Calculations on RhCo₃Ag in R3m, rhombohedral with MACE-MPA-0 (machine-learned potential) yield a Hill shear modulus of 74.90 GPa, a Young's modulus E in the Hill approximation of 196.1 GPa, a second-order elastic constant C11 of 312.7 GPa, a second-order elastic constant C12 of 130.7 GPa, a second-order elastic constant C13 of 93.40 GPa and a second-order elastic constant C33 of 284.1 GPa.

Calculations on LaCo in P6₃/mmc, hexagonal (-1% biaxial strain in the (0001) plane) with MACE-MPA-0 (machine-learned potential) yield a volume of 22.2 Å³/atom.

With DFT (PBEsol), we obtain for KTlCdSnTe₄ in I222, orthorhombic (remark: doubtful) an average electronic part of the relative permittivity of 12.34 and a static refractive index n(0) averaged over directions of 3.514.

With r2SCAN+D3(BJ), we obtain for C₂₀H₁₇ClN₂O₄ in P1, triclinic a volume of 9.6 Å³/atom. In the lab, it shows a volume of 10.29 Å³/atom (296 K, diffraction).

With PET-OMat-S (machine-learned potential), we obtain for Sr3Ga2SnGe in Imm2 a wavenumber of the lowest-lying optical phonon at the Brillouin zone centre (negative if imaginary) of 36.88 cm-1.

With HSE06+D3, we obtain for C₁₂H₁₀Cl₂HgN₂O₄ in P1̄, triclinic (at 0.5 GPa) an average electron effective mass of 5.14 m0.

With DFT-LDA, we obtain for BaSbO₃ in Pm3̄m, cubic (at 2 GPa) a VRH Poisson's ratio of 0.268, a speed of sound (longitudinal, polycrystalline) of 6.106 km/s, a polycrystalline transverse sound velocity of 3.438 km/s and a θD^el of 463.7 K.

Calculations on Ba2TeSe2 in I4/mmm with PBE0 yield a calculated energy gap of 2.59 eV.